Simulation summary

[MACE-MPA-0 (machine-learned potential)] Ca₂RuO₄ (Cmce), at 12 GPa: V/N = 11.9 Å^3/atom [observed: Ca2RuO4 (Pbca) at ambient pressure: volume 12.69 Å³/atom (diffraction)]
[PBEsol] CoPt₂Zn (P4mm): density of states within about 0.2 eV of the Fermi energy = 0.725 states/eV per atom, Fermi-surface average of vF = 3.955 10⁵ m/s, spin polarization near the Fermi level = -46.68 %, largest atomic spin magnetic moment = 1.607 μB
[HSE06] Pt (R3̄m): density of states within about 0.2 eV of the Fermi energy = 1.128 states/eV per atom, Fermi-surface average of vF = 5.751 10⁵ m/s
[PBEsol] Hg₃Se₂Te (P31m): V/N = 30.8 Å^3/atom
[MS-B86bl] Pd₆SiC₂ (P6̄), fixed Ti₆SiC₂ cell: density of states within about 0.2 eV of the Fermi energy = 0.264 states/eV per atom
[TASK] Pb₃Cl₂Br₄ (P3̄m1): threshold energy for strong absorption (10 per micrometer) = 5.149 eV, optical reflectivity at a wavelength of 589 nm = 11.46 %, index of refraction at 589 nm = 2.024, extinction coefficient at 589 nm = 0.000, index of refraction at 193 nm = 2.796, extinction coefficient at 193 nm = 1.561
[HSE06] NaCdF₃ (R3c): theoretical energy gap = 5.52 eV
[SCAN] BaAs₂O₆ (C2/c), uniaxial [001] strain of +1.5%: theoretical energy gap = 3.62 eV